Simulation summary

Compound & Symmetry & Case & Functional & Remark & Result & measured \\
\hline
YCuAl$_2$ & C2/m & neutral Cu vacancy (site 1 of 2), 36 atoms per supercell & r2SCAN+SOC & - & DOS near E$_F$ (about ±0.4 eV) 0.497 states/eV per atom & - \\
NiIn$_5$ & I4/mcm & Pb replacing In (10-fold site), 1/20 substitution & r2SCAN & doubtful & DOS near E$_F$ (about ±0.4 eV) 0.312 states/eV per atom & - \\
Ir$_4$Cu & I4/m & - & r2SCAN+SOC & - & DOS near E$_F$ (about ±0.4 eV) 0.894 states/eV per atom & - \\
Zr4PtGa3 & Pmm2 & neutral Ga interstitial, 32-atom cell & HSE06 & - & DOS near E$_F$ (about ±0.4 eV) 0.474 states/eV per atom & - \\
Sc4GeN3 & P63/mmc & - & r2SCAN & - & DOS near E$_F$ (about ±0.4 eV) 0.181 states/eV per atom & - \\
BaLaTe$_2$ & P4/mmm & Se replacing Te (next to 4 Ba and 2 La), 1/16 substitution & LDA & - & DOS near E$_F$ (about ±0.4 eV) 0.621 states/eV per atom & - \\
Ti$_2$AlC & R$\bar{3}$m & neutral N interstitial defect, 28 atoms per supercell & r2SCAN+rVV10 & - & DOS near E$_F$ (about ±0.4 eV) 0.424 states/eV per atom & - \\
L12 CoPt$_3$ & - & - & HISS & - & DOS near E$_F$ (about ±0.4 eV) 0.483 states/eV per atom; degree of spin polarisation around E$_F$ -6.45 %; largest on-site spin moment 2.546 μB & ordered moment 1.64 μB (for Co, polarized neutron diffraction) \\
YAuSi & P6$_3$mc & La replacing Y, 1/8 substitution & HISS & - & DOS near E$_F$ (about ±0.4 eV) 0.291 states/eV per atom & - \\
FePtNi2 & I4/mmm & neutral Ni vacancy (site 2 of 2), 48-atom cell & r2SCAN & - & DOS near E$_F$ (about ±0.4 eV) 0.597 states/eV per atom; degree of spin polarisation around E$_F$ -60.20 %; net magnetic moment of the simulation cell (spin only) 61.17 μB; largest on-site spin moment 3.372 μB & - \\
Co$_3$NiSi$_2$ & Pmn2$_1$ & neutral Si vacancy (next to 8 Co and 2 Ni), 24 atoms per supercell & SOGGA & - & DOS near E$_F$ (about ±0.4 eV) 1.005 states/eV per atom; degree of spin polarisation around E$_F$ -30.19 %; net magnetic moment of the simulation cell (spin only) 8.426 μB; largest on-site spin moment 0.960 μB & - \\
ordered BaMg$_{0.5}$Zn$_{1.5}$Si$_2$ & P$\bar{4}$m2 & Ga replacing Zn (4-fold site), 1/12 substitution & SG4 & - & DOS near E$_F$ (about ±0.4 eV) 0.244 states/eV per atom & - \\
Ti$_3$Pt$_2$Zn & Pmma & Zr replacing Ti (next to 4 Pt, 4 Ti and 4 Zn), 1/12 substitution & r2SCAN & - & DOS near E$_F$ (about ±0.4 eV) 0.655 states/eV per atom; degree of spin polarisation around E$_F$ 5.88 % & - \\
Sc4InN3 & P63/mmc & - & HSE06 & - & DOS near E$_F$ (about ±0.4 eV) 0.209 states/eV per atom & - \\
LaIrAl6 & P4/mmm & Zr substituting for La, 1 in 4 & HSE06 & - & DOS near E$_F$ (about ±0.4 eV) 0.265 states/eV per atom & - \\
ordered PtSSe$_{0.6}$Te$_{0.4}$ & P3m1 & - & HSE06+D3(BJ) & doubtful: it relaxed to a cell whose proportions differ from the given one's by over 8% & DOS near E$_F$ (about ±0.4 eV) 0.203 states/eV per atom & - \\
LiFePb$_2$O$_6$ & R3 & neutral Li-on-Pb antisite defect (site 1 of 2), 40 atoms per supercell & r2SCAN & doubtful: the cells may be in different spin or electronic states, so their differences needn't come from the stated change & DOS near E$_F$ (about ±0.4 eV) 0.187 states/eV per atom; degree of spin polarisation around E$_F$ -65.19 %; net magnetic moment of the simulation cell (spin only) 7.414 μB; largest on-site spin moment 1.790 μB & - \\
ordered SrSnZn$_{0.5}$Cd$_{0.5}$Sb$_2$ & Cm & - & MS-PBEl & - & DOS near E$_F$ (about ±0.4 eV) 0.166 states/eV per atom & - \\
ordered Ta$_{0.5}$Nb$_{0.5}$Pd$_6$Zn & I4/mmm & - & SOGGA & - & DOS near E$_F$ (about ±0.4 eV) 0.497 states/eV per atom; E$_{mix}$ (ref. TaPd$_6$Zn and NbPd$_6$Zn, both P4/mmm) 0.115 meV per atom & - \\
HfZr$_3$O & R$\bar{3}$m & F replacing O, 1/7 substitution & r2SCAN & - & DOS near E$_F$ (about ±0.4 eV) 0.767 states/eV per atom & - \\
SrRhF$_6$ & R$\bar{3}$m & neutral F vacancy, 24 atoms per supercell & LDA & - & DOS near E$_F$ (about ±0.4 eV) 0.707 states/eV per atom; degree of spin polarisation around E$_F$ -30.23 %; net magnetic moment of the simulation cell (spin only) 1.805 μB; largest on-site spin moment 0.526 μB & - \\
Yb$_2$CoNi$_3$Si$_4$ & C222 & - & PBEsol & doubtful & DOS near E$_F$ (about ±0.4 eV) 2.424 states/eV per atom & - \\
Co$_3$Cu$_4$Al$_7$ & P4/mmm & Zn replacing Al (site 1 of 4), 14.3% Zn doping & r2SCAN & - & DOS near E$_F$ (about ±0.4 eV) 0.249 states/eV per atom; degree of spin polarisation around E$_F$ 11.60 %; net magnetic moment of the simulation cell (spin only) 1.093 μB; largest on-site spin moment 0.838 μB & - \\
Nb$_3$Se$_2$ & - & 2D sheet & LDA & doubtful & DOS near E$_F$ (about ±0.4 eV) 0.460 states/eV per atom & - \\